[r2SCAN meta-GGA] CsCl-type KH: ε_s = 10.0
[PBEsol+D3(BJ)-ATM] RbTaF6 (Fm-3m): ε_s = 3.5
[DFT (PBEsol)] monoclinic ordered Mg0.25Zn0.25Cd0.5Te0.25Se0.75 (No. 8) (remark: doubtful): ε_s = 10.5
[DFT (PBEsol)] rhombohedral CdTlP3O6 (No. 146): ε_s = 8.9
[DFT (PBEsol)] tetragonal Li2BeSiTe4 (No. 82), at 4 gigapascals: ε_s = 8.9
[DFT (PBEsol)] rhombohedral ordered Ba0.5Sr0.5HfO3 (No. 146), +1.5% shear deformation between [0001] and [11-20]: ε_s = 13.9
[DFT (PBEsol)] hexagonal GeO2, uniaxially strained by +1.6% along [1-100], zero transverse strain: ε_s = 6.4; vs experimental value: unstrained GeO2 (P42/mnm): static permittivity 14.5 (single crystal, in the basal plane, infrared reflectance)
[DFT (PBEsol)] orthorhombic YNaSTe (No. 65) (remark: doubtful): ε_s = 19.9
[DFT (PBEsol)] tetragonal ordered K0.5Rb0.5NaSe (No. 99): ε_s = 9.0
[r2SCAN meta-GGA] tetragonal ordered Ba0.5Sr0.5La2MgO5 (No. 97): ε_s = 55.7
[DFT (PBEsol)] SiGe5O12 (P1): ε_s = 6.3
[r²SCAN+D4] orthorhombic Bi2SeO6 (No. 68): ε_s = 42.7
[DFT (PBEsol)] hexagonal zinc indium gallium oxide (Zn4InGaO7) (No. 194) (remark: doubtful): ε_s = 11.2
[r²SCAN+D3(BJ)-ATM] CsLuS2O8 (P-3m1): ε_s = 5.9
[DFT (PBEsol)] tetragonal NaGaSiO4 (No. 82): ε_s = 6.1
[DFT (PBEsol)] CsRb2Br3 (P-3m1): ε_s = 5.5
[DFT (PBEsol)] Al4PAs3 (P-4m2): ε_s = 11.3
[DFT (PBEsol)] orthorhombic ordered MgS0.2Se0.8 (No. 71): ε_s = 17.6
[r2SCAN meta-GGA] monoclinic sodium yttrium bismuth oxide (Na2YBiO4) (No. 10), at 7.5 gigapascals: ε_s = 32.3
[r2SCAN meta-GGA] orthorhombic magnesium cadmium hafnium oxide (MgCd5HfO8) (No. 71) (remark: doubtful): ε_s = 17.2
[r2SCAN meta-GGA] monoclinic calcium magnesium indium oxide (CaMgIn4O8) (No. 6): ε_s = 14.1
[r2SCAN meta-GGA] MgBiO3 (R3): ε_s = 20.9
[r2SCAN meta-GGA] Ba2CdH6 (P-3m1), on the lattice of Ba2MgH6: ε_s = 16.9
[DFT (PBEsol)] Ca2V2O7 (P-1), +3% uniaxial strain along [010]: ε_s = 14.7